crystal	space group	measured	theory	remark	result
Co3O4	Fd-3m, cubic	-	B3LYP	in its own antiferromagnetic order	magnetization M 0.00 μ_B/atom
rock-salt MgS	Fm-3m, cubic	bulk modulus 78.9 GPa (powder, high-pressure equation of state)	LAK	-	incompressibility 81 GPa